DFT results

## NiOs3Al4 intermetallic [Im-3m]
PET-OMAD-S (machine-learned potential) results
Voigt–Reuss–Hill shear modulus: 110.2 GPa
Young's modulus E in the Hill approximation: 282.7 GPa
highest Γ-point phonon frequency of the simulation cell: 376.9 cm⁻¹
mixing energy relative to OsAl and NiAl in the Pm-3m structure: -24.31 meV/atom
Poisson's ratio (Voigt–Reuss–Hill average): 0.283
longitudinal acoustic velocity (polycrystalline average): 5.575 km s⁻¹

## ClH3Li4 [Pm-3m]
PBE results
enthalpy of formation: -0.66 eV atom⁻¹

## cubic SrF2 [Fm-3m], at 20 GPa
PBEsol results
atomic volume: 13.2 Å³ per atom
measured: SrF2 (Fm-3m) at ambient pressure: volume 16.26 Å³/atom (diffraction)

## yttrium hexaboride (YB6) [Pm-3m]
TPSS results
computed E_g: 0.00 eV

## 3C-carborundum
PBEsol results
average electron effective mass: 0.29 m0
measured: electron mass 0.31 m_e (zincblende)

## ordered Si0.5Ge0.5 [P-6m2], -3.6% biaxial strain in the (10-10) plane
SevenNet-l3i5 (machine-learned potential) results
strain energy E_s: 24.99 meV/atom
half-trace of the in-plane stress tensor (compression negative): -5.179 GPa

## LaGa2 intermetallic [P6/mmm]
LDA results
bulk modulus K: 78 GPa

## HgSSe2Zn2 [I-4m2]
PBEsol results
remark: without LO-TO splitting
maximum zone-center phonon frequency (no LO-TO splitting): 279 cm⁻¹

## molybdenum monoboride (MoB) [P-6m2], on the lattice of MoC
PBE results
electronic density of states near the Fermi level (within about 0.2 eV): 0.822 states/eV per atom
mean Fermi velocity ⟨v_F⟩: 4.596 10⁵ m/s

## indium monophosphide (InP), +0.75% biaxial strain in the (001) plane
PBEsol results
strain energy E_s: 0.757 meV/atom
half-trace of the in-plane stress tensor (compression negative): 0.652 GPa

## MgZnO2 [P-4m2]
PBEsol results
hole effective mass m_h* harmonically averaged over directions: 0.806 m0
Voigt–Reuss–Hill shear modulus: 42.02 GPa
Young's modulus E in the Hill approximation: 114.0 GPa
C11: 213.8 GPa
C12: 71.33 GPa

## MoRu2Al intermetallic [Fm-3m]
r2SCAN results
minimum optical phonon frequency ω_min at the Γ point (imaginary modes negative): 158.5 cm⁻¹

## 2H-copper indium oxide [P63/mmc]
PET-OMAD-S (machine-learned potential) results
bulk modulus K: 132 GPa

## tungsten vanadium nitride WVN2 [P-6m2]
r2SCAN results
C13: 190.6 GPa
C33: 834.6 GPa
C44: 199.1 GPa
isotropically averaged Drude plasma energy: 5.390 eV
in-plane Drude plasma frequency: 5.282 eV
c-axis unscreened plasma energy: 5.599 eV

## zinc-blende ZnS [F-43m], +2.25% shear strain between [001] and [110]
HSE06@PBE results
computed E_g^dir: 3.347 eV
measured: unstrained ZnS (zinc blende, F-43m): band gap 3.7 eV

## AlBN2 [R3m], +0.8% biaxial strain in the (0001) plane
PBEsol results
Voigt–Reuss–Hill shear modulus: 134.2 GPa
Young's modulus E in the Hill approximation: 339.3 GPa
C11: 398.5 GPa
C12: 172.3 GPa
C13: 96.39 GPa